Q: What does r2SCAN give for ordered InP0.6As0.4 in Cm, monoclinic (+1.2% uniaxial deformation along [010])?
A: The unit-cell edge length a is 14.02 angstrom, the cell parameter along the b axis is 4.285 angstrom, the unit-cell edge length c is 10.34 angstrom, the volumetric mass density is 5.034 g cm⁻³, the average nearest-neighbour interatomic distance is 2.576 angstrom and the minimum first-shell distance around As is 2.634 angstrom.

Q: What does r2SCAN give for Pd6GeSi2 in P-62m, hexagonal (+1.5% uniaxial deformation along [11-20])?
A: The unit-cell edge length a is 6.543 angstrom, the unit-cell edge length c is 3.492 angstrom, the volumetric mass density is 9.743 g cm⁻³, the average nearest-neighbour interatomic distance is 2.479 angstrom, the minimum first-shell distance around Ge is 2.504 angstrom and the longest Ge bond length in the first coordination shell is 2.634 angstrom.

Task: estimate the PBE+D3(BJ) result for AlB5N3P3 in Cm, monoclinic.
Answer: unit-cell edge length a 12.80 angstrom, cell parameter along the b axis 2.928 angstrom, unit-cell edge length c 8.990 angstrom, volumetric mass density 2.523 g cm⁻³, average nearest-neighbour interatomic distance 1.610 angstrom and interaxial angle β in the conventional cell 122.5 °

Task: estimate the PBE result for FeNiO3 (iron nickel oxide) in R-3, rhombohedral.
Answer: unit-cell edge length a 4.862 angstrom, unit-cell edge length c 13.41 angstrom, volumetric mass density 5.900 g cm⁻³, average nearest-neighbour interatomic distance 1.891 angstrom, minimum first-shell distance around Fe 1.876 angstrom and longest Fe bond length in the first coordination shell 1.932 angstrom

Q: What does PBE give for B2 TiCo in Pm-3m?
A: The unit-cell edge length a is 2.981 angstrom, the volumetric mass density is 6.695 g cm⁻³ and the average nearest-neighbour interatomic distance is 2.582 angstrom.
Experimentally, it has a = 2.986 Å (powder, X-ray diffraction).

Q: What does PBEsol give for ordered In0.125Ga0.75Al0.125N in Cm, monoclinic (+1.5% uniaxial deformation along [100])?
A: The unit-cell edge length a is 22.02 angstrom, the cell parameter along the b axis is 3.202 angstrom, the unit-cell edge length c is 5.565 angstrom, the volumetric mass density is 5.901 g cm⁻³, the average nearest-neighbour interatomic distance is 1.948 angstrom and the minimum first-shell distance around Ga is 1.909 angstrom.

Task: estimate the PBE result for GeSi2N4 in Pm (-2% uniaxial strain along [001]).
Answer: unit-cell edge length a 7.823 angstrom, cell parameter along the b axis 3.003 angstrom, unit-cell edge length c 7.686 angstrom, volumetric mass density 3.883 g cm⁻³, average nearest-neighbour interatomic distance 1.759 angstrom and minimum first-shell distance around Si 1.734 angstrom

Q: What does PBE give for MnFePtNi in Pmmm (+0.8% uniaxial strain along [100])?
A: The unit-cell edge length a is 3.688 angstrom, the cell parameter along the b axis is 3.760 angstrom, the unit-cell edge length c is 3.782 angstrom, the volumetric mass density is 11.54 g cm⁻³, the average nearest-neighbour interatomic distance is 2.633 angstrom and the minimum first-shell distance around Mn is 2.633 angstrom.

Q: What does PBEsol give for alpha-cristobalite silica in P41212, tetragonal (-1% uniaxial deformation along [110])?
A: The unit-cell edge length a is 5.021 angstrom, the unit-cell edge length c is 7.025 angstrom, the volumetric mass density is 2.254 g cm⁻³, the average nearest-neighbour interatomic distance is 1.620 angstrom, the minimum first-shell distance around Si is 1.620 angstrom and the longest Si bond length in the first coordination shell is 1.620 angstrom.
In the lab, unstrained SiO2 (cristobalite, P41212) shows a density of 2.26 g/cm³ (X-ray density, phase in fly ash sintered at 1200 C, X-ray diffraction). In the lab, unstrained SiO2 (α-cristobalite, P41212) shows a = 4.96, c = 6.94 Å.

Q: What does PBE+U give for AgFe6VO12 (silver iron vanadium oxide) in P-1, triclinic?
A: The unit-cell edge length a is 6.460 angstrom, the cell parameter along the b axis is 6.462 angstrom and the unit-cell edge length c is 6.498 angstrom.

Task: estimate the LDA result for Pb2TiSnO6 in I4/m.
Answer: unit-cell edge length a 5.569 angstrom, unit-cell edge length c 8.013 angstrom, volumetric mass density 9.048 g cm⁻³, average nearest-neighbour interatomic distance 2.086 angstrom, minimum first-shell distance around O 1.944 angstrom and longest O bond length in the first coordination shell 2.054 angstrom

Q: What does PBEsol give for TiPtSi2 (titanium platinum silicide) in P21/m, monoclinic ((001) biaxial strain, ε = +2.25%)?
A: The unit-cell edge length a is 5.674 angstrom, the cell parameter along the b axis is 3.782 angstrom, the unit-cell edge length c is 5.831 angstrom, the volumetric mass density is 7.940 g cm⁻³, the average nearest-neighbour interatomic distance is 2.478 angstrom and the minimum first-shell distance around Ti is 2.547 angstrom.

Q: What does PBE+D3(BJ) give for ordered W0.75Mo0.25S2 in Pmm2, orthorhombic?
A: The unit-cell edge length a is 3.153 angstrom, the cell parameter along the b axis is 12.12 angstrom, the unit-cell edge length c is 5.461 angstrom, the volumetric mass density is 7.197 g cm⁻³, the average nearest-neighbour interatomic distance is 2.404 angstrom and the minimum first-shell distance around W is 2.399 angstrom.

Q: What does PBE give for ordered Hf0.25Zr0.25Ti0.5O2 in Pm, monoclinic?
A: The unit-cell edge length a is 6.170 angstrom, the cell parameter along the b axis is 3.649 angstrom, the unit-cell edge length c is 6.877 angstrom, the volumetric mass density is 5.694 g cm⁻³, the average nearest-neighbour interatomic distance is 1.911 angstrom and the interaxial angle β in the conventional cell is 111.6 °.

Q: What does PBE+U give for Ba2GdInTe5 in Cmc21?
A: The unit-cell edge length a is 4.599 angstrom, the cell parameter along the b axis is 20.60 angstrom and the unit-cell edge length c is 14.27 angstrom.
As measured, it has a = 4.501, b = 20.064, c = 14.078 Å (153 K, diffraction, on the paper's own axes).

Task: estimate the PBEsol result for Mg2TiSnO6 (magnesium titanium tin oxide) in R3, rhombohedral.
Answer: unit-cell edge length a 5.171 angstrom, unit-cell edge length c 13.96 angstrom, volumetric mass density 4.794 g cm⁻³ and average nearest-neighbour interatomic distance 1.974 angstrom

Q: What does PBEsol give for LiCu3Al4O8 (lithium copper aluminum oxide) in C2, monoclinic?
A: The unit-cell edge length a is 7.450 angstrom, the cell parameter along the b axis is 7.562 angstrom, the unit-cell edge length c is 6.394 angstrom, the volumetric mass density is 3.997 g cm⁻³, the average nearest-neighbour interatomic distance is 1.804 angstrom and the interaxial angle β in the conventional cell is 90.09 °.

Task: estimate the LDA result for Nb2S5 (niobium sulfide) in I4/mmm, tetragonal.
Answer: unit-cell edge length a 6.393 angstrom, unit-cell edge length c 11.35 angstrom, volumetric mass density 2.478 g cm⁻³, average nearest-neighbour interatomic distance 2.301 angstrom and minimum nearest-neighbour distance for Nb 2.259 angstrom

Task: estimate the PBEsol result for 3C-silicon carbide in F-43m, cubic.
Answer: unit-cell edge length a 4.357 angstrom, volumetric mass density 3.220 g cm⁻³ and average nearest-neighbour interatomic distance 1.887 angstrom
Measurements on SiC (F-43m) find a = 4.358 Å (β) and a density of 3.22 g/cm³ (β, X-ray density).

Task: estimate the PBE result for Zr9CoNi6Tl14 in Fm-3m.
Answer: unit-cell edge length a 13.61 angstrom

Task: estimate the r2SCAN result for MgZn2O3 (magnesium zinc oxide) in Imm2, orthorhombic (at 10 GPa).
Answer: unit-cell edge length a 3.174 angstrom, cell parameter along the b axis 9.482 angstrom, unit-cell edge length c 4.437 angstrom, volumetric mass density 5.050 g cm⁻³, average nearest-neighbour interatomic distance 1.925 angstrom and minimum first-shell distance around O 1.915 angstrom

Task: estimate the PBEsol result for C54 titanium disilicide in Fddd, orthorhombic (at 3 GPa).
Answer: unit-cell edge length a 4.731 angstrom, cell parameter along the b axis 8.121 angstrom, unit-cell edge length c 8.456 angstrom, volumetric mass density 4.254 g cm⁻³, average nearest-neighbour interatomic distance 2.509 angstrom and minimum first-shell distance around Si 2.503 angstrom
Experiment gives TiSi2 (Fddd) a = 4.8, b = 8.27, c = 8.55 Å (quoted from Rosenkranz and Frommeyer, on the paper's own axes). Experiment gives TiSi2 (Fddd) at ambient pressure a density of 4.13 g/cm³ (pycnometry).

Task: estimate the PBE result for HfWO5 (hafnium tungsten oxide) in I4mm, tetragonal.
Answer: unit-cell edge length a 5.331 angstrom, unit-cell edge length c 9.687 angstrom, volumetric mass density 5.335 g cm⁻³ and average nearest-neighbour interatomic distance 1.880 angstrom

Q: What does PBEsol give for antifluorite magnesium stannide?
A: The unit-cell edge length a is 6.742 angstrom, the volumetric mass density is 3.627 g cm⁻³, the average nearest-neighbour interatomic distance is 2.919 angstrom, the minimum first-shell distance around Sn is 2.919 angstrom and the longest Sn bond length in the first coordination shell is 2.919 angstrom.
Experimentally, Mg2Sn (Fm-3m) has a = 6.765 Å (antifluorite, 298 K) and a density of 3.57 g/cm³ (antifluorite).